Calculated properties

tetragonal TiRu2RhAl2 (No. 99) by PBEsol → elastic stiffness constant C33 380.9 GPa, elastic stiffness constant C44 103.6 GPa, polarization-averaged intraband plasma energy 4.609 eV, basal-plane Drude plasma energy ħω_p 4.606 eV, c-axis Drude plasma frequency 4.617 eV, direction-averaged ρλ 14.02 10⁻¹⁶ Ω m²
tetragonal KSr2Nb3O10 (No. 123) by r²SCAN → mean atomic volume 14.6 A^3/atom
rhombohedral BaZn2Sn (No. 166) by r²SCAN → average DOS within approximately ±0.2 eV of the Fermi level 0.636 states/eV per atom, mean carrier speed at the Fermi energy 4.877 10⁵ m/s, polarization-averaged intraband plasma energy 4.476 eV, basal-plane Drude plasma energy ħω_p 4.797 eV, direction-averaged ρλ 14.99 10⁻¹⁶ Ω m², ρλ perpendicular to the c-axis 13.96 10⁻¹⁶ Ω m²
SrCdO2 (R-3m) by r²SCAN → bulk elastic modulus 116 GPa
cubic Ag3NbSe4 (No. 215) by PET-OMat-S (machine-learned potential) (remark: without LO-TO splitting) → highest phonon wavenumber at q = 0 (without LO–TO splitting) 276 cm⁻¹
Ga4As3Sb (P3m1) by PET-OMat-S (machine-learned potential) → mean atomic volume 25.4 A^3/atom
Ag2GaAlS4 (I-4) by PBEsol+D3 → harmonic mean of the directional hole effective masses 0.546 m_e
tetragonal AgIn3As2S2 (No. 115) by LDA → heat of formation -0.34 eV/atom
orthorhombic TiPtZn (No. 63) by r²SCAN+D3(BJ)+SOC → mean atomic volume 15.1 A^3/atom
cubic LaPtSb (No. 216) by PET-OMat-S (machine-learned potential) → Voigt–Reuss–Hill shear modulus 30.55 GPa, Hill-averaged Young's modulus 81.99 GPa, elastic stiffness constant C11 149.2 GPa, elastic stiffness constant C12 54.94 GPa, elastic stiffness constant C44 22.71 GPa, polycrystalline Poisson's ratio ν (Hill average) 0.342
trigonal ordered AlTlTe0.5Se1.5 (No. 156) by HSEsol → mean atomic volume 24.3 A^3/atom
cubic Zn6In2N (No. 225) by HSE06 → wavenumber of the lowest-lying optical phonon at the Brillouin zone centre (negative if imaginary) 52.07 cm⁻¹
rhombohedral Pb4MgS4Se (No. 166) by HSE06 → computed band gap 0.71 eV
monoclinic BiSb3Se6 (No. 8) by PET-OMAD-S+D3(BJ) (machine-learned potential) → Voigt–Reuss–Hill shear modulus 16.51 GPa, Hill-averaged Young's modulus 44.08 GPa, polycrystalline Poisson's ratio ν (Hill average) 0.335
orthorhombic LuInO3 (No. 74) by HSE06 → computed band gap 3.32 eV
trigonal Fe7Al2 (No. 164), at 6 GPa by MEAM (force field) → wavenumber of the lowest-lying optical phonon at the Brillouin zone centre (negative if imaginary) 111.5 cm⁻¹
trigonal Pb2SiGe2C (No. 156) by r²SCAN+rVV10 → average DOS within approximately ±0.4 eV of the Fermi level 0.163 states/eV per atom
RbTlIn2Se2 (P-1) by PET-MAD-S 1.6 (machine-learned potential) → heat of formation -0.74 eV/atom
tetragonal Mo2RuAl (No. 99) by PET-OMAD-S (machine-learned potential) → mean atomic volume 14.5 A^3/atom
Ga3Al2N4P (R3m), +1% biaxial strain in the (10-10) plane, other dimensions held by HSE12 → average DOS within approximately ±0.2 eV of the Fermi level 0.031 states/eV per atom, E_strained − E_unstrained 3.196 meV atom⁻¹, average in-plane stress (tensile positive) 4.075 GPa
orthorhombic Ta2AuAl (No. 35), on the lattice of Ta2AuZn by HSE06 → average DOS within approximately ±0.2 eV of the Fermi level 0.340 states/eV per atom, mean carrier speed at the Fermi energy 5.568 10⁵ m/s
monoclinic Na2CaHfTe4 (No. 10), -2.4% biaxial strain in the (001) plane, other dimensions held by PBEsol (remark: without LO-TO splitting) → highest phonon wavenumber at q = 0 (without LO–TO splitting) 222 cm⁻¹
tetragonal BeS (beryllium sulfide) (No. 136) by PBEsol → computed direct band gap 3.748 eV
LaScO3 (P-6m2) by r²SCAN+D3(BJ) → wavenumber of the lowest-lying optical phonon at the Brillouin zone centre (negative if imaginary) 109.3 cm⁻¹, ε∞ (isotropic average) 3.679, isotropically averaged refractive index n(λ → ∞) 1.918 [expt.: LaScO3 (Pnma): refractive index 2.11 (film, ellipsometry at 400 nm)]
monoclinic Pt6CdAg3 (No. 6), +0.75% biaxial strain in the (010) plane by HSE12s → mean atomic volume 16.1 A^3/atom
tetragonal BeCN2 (No. 122) by PET-MAD-S 1.6 (machine-learned potential) → mean atomic volume 9.5 A^3/atom
Pb4CdS3Se2 (I4mm) by PBEsol (remark: without LO-TO splitting) → highest phonon wavenumber at q = 0 (without LO–TO splitting) 210 cm⁻¹
hexagonal Ta4Pt3 (No. 191), on the lattice of Ta4Co3 by TPSS (remark: doubtful) → average DOS within approximately ±0.2 eV of the Fermi level 0.445 states/eV per atom
monoclinic Mo3S4SeTe (No. 8) by r²SCAN+D3(BJ) → mean atomic volume 19.7 A^3/atom
monoclinic Se (selenium) (No. 5) by PET-OMAD-S (machine-learned potential) → largest normal-mode wavenumber at the simulation cell's Brillouin-zone center 217.7 cm⁻¹
monoclinic ordered K0.4Na0.6H (No. 12) by PBEsol+D3 → harmonic mean of the directional hole effective masses 2.029 m_e
trigonal VMoSi4C6 (No. 156) by PET-OMat-S (machine-learned potential) (remark: without LO-TO splitting) → highest phonon wavenumber at q = 0 (without LO–TO splitting) 799 cm⁻¹